Calculations on ordered NbS1.25Se0.75 (space group P3m1, no. 156) (+1% (0001) biaxial strain) with r²SCAN+D3(BJ) yield a volume of 20.8 Å³ per atom. Calculations on WPtTe4 (space group P2/m) with PET-OMat-S (machine-learned potential) (remark: doubtful: it includes the strain energy of another functional's geometry) yield an energy of formation of -0.05 eV per atom. With RPBE, we obtain for ordered Rb0.5Li0.5BaCl3 (space group P4/mmm, no. 123) (under 3 GPa pressure) a volume of 39.0 Å³ per atom. Calculations on NbP (space group I41md, no. 109) (-1.5% (110) biaxial strain) with SevenNet-0 (machine-learned potential) yield a volume of 15.9 Å³ per atom. Calculations on an isolated sheet of ZnO with HSE yield an ionization potential of 5.06 eV. With GFN1-xTB (tight binding), we obtain for ordered Si0.5Ge0.5 (space group Cm, no. 8) (+1% (001) biaxial strain) (remark: doubtful: the gap is so narrow that the bands may be inverted) a mean electron mass of 0.28 electron masses. With PBE+U, we obtain for Gd3CrSb5 (space group P63/mcm, no. 193) a volume of 25.9 Å³ per atom. With HSE, we obtain for tetragonal Ruddlesden-Popper Sr3Hf2O7 a computed smallest direct gap of 5.469 eV. Calculations on LuPtBi (space group F-43m, no. 216) (in the LaPtBi lattice) with revPBE yield a computed band gap of 0.00 eV. With SevenNet-0 (machine-learned potential), we obtain for LaRu3Si2 (space group P6/mmm, no. 191) (initial space group P6/mmm) a volume of 16.9 Å³ per atom. In experiments on LaRu3Si2 (P63/m), the volume is 16.55 Å³/atom (diffraction). With HSE, we obtain for cubic AlP a computed smallest direct gap of 4.340 eV. Experimentally, it has a smallest direct gap of 3.55 eV (300 K). Calculations on NaFeO2 (space group R-3m, no. 166) (ε_[0001] = +1.6%, uniaxial) with r²SCAN yield a net moment of 1.25 μB per atom. Calculations on In4Al3P7 (space group R3m, no. 160) with PET-MAD-S 1.6 (machine-learned potential) yield a bulk modulus of 71 GPa. Calculations on Ta2PdS6 (space group C2/m, no. 12) with vdW-DF-cx yield a volume of 18.8 Å³ per atom. In the lab, it shows a volume of 19.25 Å³/atom (diffraction). With PBE+D3, we obtain for AlAs a volume of 23.2 Å³ per atom. As measured, it has a volume of 22.67 Å³/atom (diffraction). With r²SCAN, we obtain for Cs2InScH6 (space group Fm-3m, no. 225) a hole mass (harmonic mean over directions) of 0.569 m_e. Calculations on LiMg2Zn (space group Fm-3m) with vdW-DF-C09 yield a volume of 17.7 Å³ per atom. Calculations on NbSe2 (space group P63/mmc, no. 194) with GFN1-xTB (tight binding) yield a density of states within about 0.2 eV of the Fermi level of 1.456 states/eV per atom. With GGA-PBE, we obtain for olivine-type BeAl2O4 a lattice constant a of 9.500 Å, a lattice constant b of 5.529 Å, a lattice constant c of 4.464 Å, a density of 3.597 g/cm³ and a mean distance to the nearest neighbour of 1.704 Å. Measurements on it find a = 9.396, b = 5.471, c = 4.424 Å (298 K, diffraction, on the paper's own axes) and a density of 3.7 g/cm³ (chrysoberyl, mineral specific gravity). Calculations on Pt3TeSe5 (space group P3m1, no. 156) with PBE+D3(BJ) yield a density of states within about 0.2 eV of the Fermi level of 0.300 states/eV per atom. With SevenNet-0+D3(BJ) (machine-learned potential), we obtain for BiVC2 (space group P63mc) (+2.4% biaxial strain in the (0001) plane) (remark: doubtful: it relaxed to a cell whose proportions differ from the given one's by over 8%) an energy relative to the unstrained cell of 8.136 meV/atom and a mean in-plane stress, positive in tension of 3.748 GPa. Calculations on ordered In0.25Ga0.25Al0.5As0.75Sb0.25 (space group P21, no. 4) (under 1.5 GPa pressure) with GGA-PBEsol yield a volume of 24.9 Å³ per atom. Calculations on Ti2Si2MoC5 (space group R3m, no. 160) with PET-MAD-S 1.6 (machine-learned potential) yield an elastic constant C44 of 68.51 GPa. With GGA-PBE, we obtain for Ni2Ge (space group Pnma, no. 62) a density of states within about 0.4 eV of the Fermi level of 0.494 states/eV per atom.